DFT results

* lithium indium oxide (LiInO2) (I4_1/amd, no. 141), (001) in-plane biaxial strain of +3%: DFT-PBEsol (remark: doubtful) hole mass (harmonic mean over directions) 1.333 m_e
* Ag9Sn5 (P3m1): DFT-PBEsol density of states within about 0.4 eV of the Fermi level 0.364 states/eV per atom
* MnP-type iron arsenide, (001) in-plane biaxial strain of +0.8%: MACE-MPA-0 (machine-learned potential) energy relative to the unstrained cell 1.307 meV/atom, mean in-plane stress, positive in tension 1.919 GPa
* Ge2As2Te5 (P-3m1, no. 164), (0001) in-plane biaxial strain of +1.2%: HSE03 calculated smallest direct gap 0.538 eV
* PbZnS2 (R-3m, no. 166): DFT-PBEsol volume 20 Å³ per atom
* Ni2SiO4 (Fd-3m), -2.4% biaxial strain in the (111) plane: DFT-PBEsol volume 9 Å³ per atom [lab value: unstrained Ni2SiO4 (Fd-3m): volume 9.30 Å³/atom (296 K, diffraction)]
* NaAgClI (R3m, no. 160), at 2 GPa: PET-OMat-S (machine-learned potential) volume 26 Å³ per atom
* MgZrAgTl (F-43m): PET-OMat-S (machine-learned potential) energy of formation 0.0 eV per atom
* In2Ga2N3As (Cm, no. 8): PET-OMAD-S (machine-learned potential) lowest optical phonon at the zone centre (negative if imaginary) 60.02 cm⁻¹
* cubic SrZrO3 (Pm-3m): LAK Poisson's ratio (Hill average) 0.256, longitudinal speed of sound in a polycrystal 7.488 km/s, transverse speed of sound in a polycrystal 4.291 km/s, elastic Debye temperature 581.2 K [lab value: SrZrO3 (Pnma): Poisson's ratio 0.25]
* Pb2TiSnO6 (P4/mmm, no. 123), at 15 GPa: DFT-PBEsol lattice constant a 3.913 Å, lattice constant c 7.784 Å, density 9.434 g/cm³, mean distance to the nearest neighbour 2.084 Å, shortest distance from Pb to its first shell of neighbours 2.711 Å, longest distance from Pb to its first shell of neighbours 2.809 Å
* RhCo (P-3m1, no. 164): SevenNet-0 (machine-learned potential) elastic constant C44 49.35 GPa, Poisson's ratio (Hill average) 0.362, longitudinal speed of sound in a polycrystal 5.362 km/s, transverse speed of sound in a polycrystal 2.496 km/s, elastic Debye temperature 358.3 K
* Au5Ag6Sn3 (P3m1): DFT-PBEsol density 12.69 g/cm³, mean distance to the nearest neighbour 2.890 Å, lattice constant a 3.009 Å, lattice constant c 33.17 Å, mean distance from the Sn site to its 12 nearest neighbours 3.035 Å
* Y2Cr2O3S3 (P-4m2, no. 115), lattice fixed to that of Y2Ti2O3S3: DFT-PBEsol density of states within about 0.2 eV of the Fermi level 0.346 states/eV per atom, spin polarisation near the Fermi level 91.43 %, largest spin moment on one atom 2.655 μB
* YScAlN3 (P3m1): PET-OMat-S (machine-learned potential) (remark: without LO-TO splitting) top optical phonon 649 cm⁻¹
* SnGeO4 (P2_1/c, no. 14), (100) in-plane biaxial strain of -0.75%: DFT-PBE calculated smallest direct gap 0.792 eV